First-principles data

Q: What does r²SCAN give for tetragonal AlCuCr (space group P4/nmm)?
A: The volume is 12.3 Å³ per atom.

Task: estimate the rev-vdW-DF2 result for monoclinic SrBaAs₄F₁₆ (space group C2/m).
Answer: volume 15.5 Å³ per atom

Task: estimate the PBEsol result for monoclinic Zr₅HfP₂As₂ (space group Cm).
Answer: volume 19.5 Å³ per atom

Task: estimate the HSE06 result for MgCd2O3 (space group Cc).
Answer: volume 14.6 Å³ per atom

Q: What does BEEF-vdW give for cubic Sn₂Sc₆N (space group Fm-3m)?
A: The volume is 20.2 Å³ per atom.

Q: What does HISS give for CsHfTe2 (space group R3m)?
A: The volume is 33.8 Å³ per atom.

Q: What does r²SCAN give for rhombohedral Co₃Ti (space group R-3m) (remark: doubtful)?
A: The volume is 11.6 Å³ per atom.
In the lab, Co3Ti (Pm-3m) shows a volume of 11.80 Å³/atom (diffraction).

Task: estimate the PBEsol result for tetragonal PdLaSi (space group I4₁md).
Answer: volume 21.7 Å³ per atom

Q: What does PBEsol give for monoclinic Al₃Ga₂Sb₄P (space group Cm)?
A: The volume is 27.1 Å³ per atom.

Task: estimate the CHGNet 0.3.0 (machine-learned potential) result for cubic MoNaF₆ (space group Fm-3m).
Answer: volume 18.4 Å³ per atom
In experiments on MoNaF6 (Fm-3m), the volume is 17.19 Å³/atom (diffraction).

Task: estimate the r2SCAN+D3(BJ)-ATM result for hexagonal Ru₃Ta (space group P6₃/mmc).
Answer: volume 14.5 Å³ per atom

Q: What does r²SCAN give for monoclinic Hf₃Sc₂YCN₅ (space group Cm)?
A: The volume is 12.1 Å³ per atom.

Q: What does r²SCAN give for orthorhombic Ag₂CoNb₄ (space group Cmmm)?
A: The volume is 16.5 Å³ per atom.

Task: estimate the r²SCAN result for monoclinic zirconium disilicide (ZrSi₂) (space group P2₁/m).
Answer: volume 16.8 Å³ per atom
Experiment gives ZrSi2 (Cmcm) a volume of 16.79 Å³/atom (diffraction).

Q: What does PBEsol give for monoclinic PtIBrCl (space group C2)?
A: The volume is 27.8 Å³ per atom.

Task: estimate the r2SCAN+SOC result for orthorhombic Zn₃S₂Te (space group Imm2).
Answer: volume 22.3 Å³ per atom

Task: estimate the PBEsol result for tetragonal NiFeCu₂Zr₈ (space group P422).
Answer: volume 18.0 Å³ per atom

Task: estimate the PBEsol result for tetragonal AgBa₂ (space group I4/mmm).
Answer: volume 40.2 Å³ per atom

Task: estimate the MS-B86bl result for orthorhombic Au₂Pt₂La (space group Immm).
Answer: volume 20.0 Å³ per atom

Q: What does HSE06 give for monoclinic Al₂GaP₂Sb (space group Cm)?
A: The volume is 23.1 Å³ per atom.

Q: What does PET-MAD-S 1.6 (machine-learned potential) give for rhombohedral ZnHgCd₃S₅ (space group R3m)?
A: The volume is 24.3 Å³ per atom.

Q: What does PET-OMat-S (machine-learned potential) give for tetragonal MoGeO₄ (space group I4₁md)?
A: The volume is 10.9 Å³ per atom.

Q: What does PET-OMAD-S (machine-learned potential) give for monoclinic Ag₂Sr (space group C2/c)?
A: The volume is 24.5 Å³ per atom.
Measurements on Ag2Sr (Imma) find a volume of 25.57 Å³/atom (diffraction).

Task: estimate the r²SCAN result for Hf3Ag2 (space group I4/mmm).
Answer: volume 19.9 Å³ per atom